BiSb3Te6 (R3m, No. 160) | HSE06+D3 | theoretical minimum direct energy gap 0.27 eV | theoretical electronic band gap E_g with SOC included 0.07 eV | ρ_calc 7.22 g/cm^3 | energy relative to competing phases 1 meV/atom [observed: BiSb3Te6 (alloy, R-3m): band gap = 0.17 eV (FTIR absorption edge)]
K2NaCl3 (P-3m1, No. 164) | HSE06 | theoretical minimum direct energy gap 6.33 eV | ρ_calc 2.01 g/cm^3 | energy relative to competing phases 17 meV/atom
Ag2InGaO4 (P-3m1) | HSE06 | theoretical minimum direct energy gap 2.76 eV | ρ_calc 7.19 g/cm^3 | energy relative to competing phases 48 meV/atom
YF3 (P-3c1) | r2SCAN0 | theoretical minimum direct energy gap 11.44 eV | ρ_calc 5.35 g/cm^3 | energy relative to competing phases 27 meV/atom [observed: YF3 (Pnma): density = 5.069 g/cm³]
Tb2TeS2 (Immm, No. 71) | HSE06 (remark: 4f levels left out) | theoretical minimum direct energy gap 2.99 eV
Th2N2Te (I4/mmm, No. 139) | HSE06 | theoretical minimum direct energy gap 2.32 eV
CaAu2O4 (I4_1/amd, No. 141) | r2SCAN+U | theoretical minimum direct energy gap 2.13 eV
Ca3CdTe4 (P-43m, No. 215) | HSE06 | theoretical minimum direct energy gap 2.76 eV
Pb2HgO2Cl2 (C2/m, No. 12) | HSEsol | theoretical minimum direct energy gap 3.39 eV | ρ_calc 7.92 g/cm^3 | energy relative to competing phases -44 meV/atom
CsAlS2 (C2/c) | r2SCAN | theoretical minimum direct energy gap 3.67 eV | theoretical electronic band gap E_g with SOC included 3.67 eV
Ag2InGaTe4 (I-4, No. 82) | HSE06 | theoretical minimum direct energy gap 1.10 eV | theoretical electronic band gap E_g with SOC included 0.86 eV | ρ_calc 5.81 g/cm^3 | energy relative to competing phases 2 meV/atom [observed: AgGa0.5In0.5Te2 (alloy, I-42d): band gap = 1.14 eV (film, optical absorption)]
BaTe3 (P-42_1m, No. 113) | r2SCANh | theoretical minimum direct energy gap 1.65 eV | theoretical electronic band gap E_g with SOC included 1.51 eV | ρ_calc 5.96 g/cm^3 | energy relative to competing phases 7 meV/atom